{"formula": "Ba1 Mn2 O6 Y1", "sg": "#225", "xc": "r²SCAN", "net spin moment [μ_B/atom]": 0.70}
{"formula": "Be1 Cu1 P1", "sg": "#216", "xc": "r²SCAN", "D_calc [g/cm³]": 4.56, "signed distance to the hull of all other phases (positive above) [meV per atom]": 78, "atomization energy per atom [eV per atom]": 3.85}
{"formula": "K2IrBr2F4", "sg": "C2/m", "xc": "r²SCAN", "remark": "the magnetic order is undecided", "maximum local magnetic moment [Bohr magnetons]": 0.53, "μ0M [T]": 0.06, "energy of the lowest non-ferromagnetic order relative to the ferromagnetic state [meV per magnetic atom]": 0.0}
{"formula": "Ag2 Cs1 H3", "sg": "#189", "xc": "r²SCAN", "heat of formation [eV per atom]": 0.01}
{"formula": "Na2PdF4", "sg": "P21/c", "xc": "r²SCAN", "mean atomic volume [Å³ per atom]": 13.6}
{"formula": "Li3 Mn3 Ni2 O8", "sg": "#148", "xc": "r2SCAN+rVV10", "D_calc [g/cm³]": 5.02, "atomization energy per atom [eV per atom]": 4.94}
{"formula": "Tl5ScO4", "sg": "P21/m", "xc": "r2SCAN+rVV10", "mean atomic volume [Å³ per atom]": 20.3}
{"formula": "Hf5 Se12 Sn2", "sg": "#12", "xc": "r2SCAN+rVV10", "D_calc [g/cm³]": 6.54, "signed distance to the hull of all other phases (positive above) [meV per atom]": 30, "atomization energy per atom [eV per atom]": 5.12}
{"formula": "Ga1 K1 Se2", "sg": "#122", "xc": "r2SCAN+rVV10", "D_calc [g/cm³]": 3.95, "atomization energy per atom [eV per atom]": 3.42}
{"formula": "Na1 O6 W2", "sg": "#123", "xc": "r2SCAN+U", "maximum local magnetic moment [Bohr magnetons]": 0.17, "μ0M [T]": 0.00, "magnitude of the spin polarization at the Fermi level [%]": 0.0, "energy of the lowest non-ferromagnetic order relative to the ferromagnetic state [meV per magnetic atom]": -6}
{"formula": "Cu4 La1 Zn1", "sg": "#65", "xc": "r²SCAN", "D_calc [g/cm³]": 7.92, "atomization energy per atom [eV per atom]": 3.69, "density of states at the Fermi energy [per eV per atom]": 0.661}
{"formula": "Cs2ZrF6", "sg": "Fm-3m", "xc": "r²SCAN", "bulk modulus B [GPa]": 15}
{"formula": "cadmium diarsenide", "sg": "#98", "case": "start: HSE06", "xc": "GW (G0W0@HSE06)", "calculated electronic band gap [eV]": 0.98, "measured": "band gap = 1.0 eV (approximate value, crystalline)"}
{"formula": "LaYS4", "sg": "P21", "case": "start: r²SCAN", "xc": "GW (G0W0@r2SCAN)", "calculated electronic band gap [eV]": 1.37}
{"formula": "F6 Na2 Th1", "sg": "#147", "xc": "r²SCAN", "shear modulus of elasticity [GPa]": 19.2, "E [GPa]": 51}
{"formula": "Pd1 Sn1 Th1", "sg": "#216", "xc": "r2SCAN+rVV10", "mean atomic volume [Å³ per atom]": 25.7}
{"formula": "Cr1 Fe1 O7 V1", "sg": "#173", "xc": "r2SCAN+U", "maximum local magnetic moment [Bohr magnetons]": 3.94, "μ0M [T]": 0.00, "energy of the lowest non-ferromagnetic order relative to the ferromagnetic state [meV per magnetic atom]": -7}
{"formula": "Fe2 O12 Y5", "sg": "#12", "xc": "r2SCAN+U", "maximum local magnetic moment [Bohr magnetons]": 3.08, "μ0M [T]": 0.34, "magnitude of the spin polarization at the Fermi level [%]": 100, "energy of the lowest non-ferromagnetic order relative to the ferromagnetic state [meV per magnetic atom]": 11}
{"formula": "F8 Ir1 Rb1", "sg": "#5", "xc": "r²SCAN", "maximum local magnetic moment [Bohr magnetons]": 1.17, "μ0M [T]": 0.00, "energy of the lowest non-ferromagnetic order relative to the ferromagnetic state [meV per magnetic atom]": -3}
{"formula": "Pt1 Se1 Te1", "sg": "#164", "xc": "optB86b-vdW", "net spin moment [μ_B/atom]": 0.00}
{"formula": "Ni2In-type Rb2S", "sg": "P63/mmc", "xc": "r²SCAN", "calculated electronic band gap [eV]": 2.65}
{"formula": "Au1 Cs3 O2", "sg": "#136", "xc": "r2SCAN+rVV10", "shear modulus of elasticity [GPa]": 12, "E [GPa]": 31}
{"formula": "Ga1 I1 Te1", "sg": "#156", "xc": "r²SCAN", "heat of formation [eV per atom]": -0.49}
{"formula": "As1 K1 Mn1", "sg": "#129", "xc": "r²SCAN", "net spin moment [μ_B/atom]": 0.00}
{"formula": "(C2H4O)2(Cl2)", "sg": "#2", "xc": "r2SCAN+D4", "D_calc [g/cm³]": 1.39, "signed distance to the hull of all other phases (positive above) [meV per atom]": 314}
{"formula": "TlCu2Br3", "sg": "Cmcm", "xc": "HSEsol", "heat of formation [eV per atom]": -0.61}
{"formula": "Hf1 Mg1 Pt2 Sb2", "sg": "#122", "xc": "r²SCAN", "calculated electronic band gap [eV]": 0.00}
{"formula": "BaCu3O4", "sg": "Cmmm", "xc": "r2SCAN+rVV10", "mean atomic volume [Å³ per atom]": 14.7, "measured": "volume = 14.80 Å³/atom (diffraction)"}
{"formula": "Ca2ZrO4", "sg": "Cmc21", "xc": "r²SCAN", "mean atomic volume [Å³ per atom]": 13.2}
{"formula": "Co1 Ge1 Hf1 Te2", "sg": "#129", "case": "double counting: fixed, kelvin: 600", "xc": "PBEsol+DMFT at 600 K with a fixed double counting, paramagnetic", "DMFT spectral gap in the paramagnetic state [eV]": 0.0, "correlation-induced mass enhancement calculated with DMFT": 1.6, "DMFT Sommerfeld coefficient per mole of formula units [mJ/(mol K²)]": 14.7, "largest long-lived local moment along one axis in paramagnetic DMFT [Bohr magnetons]": 0.6, "largest instantaneous local magnetic moment along one axis from DMFT [Bohr magnetons]": 1.59}
{"formula": "Rb1 Rh1 S2", "sg": "#166", "xc": "GGA-PBE", "D_calc [g/cm³]": 4.89, "signed distance to the hull of all other phases (positive above) [meV per atom]": -31, "atomization energy per atom [eV per atom]": 3.89}
{"formula": "F2 Lu1 S2 Sm1", "sg": "#186", "xc": "GGA-PBE", "remark": "4f moments left out", "net spin moment [μ_B/atom]": 0.00}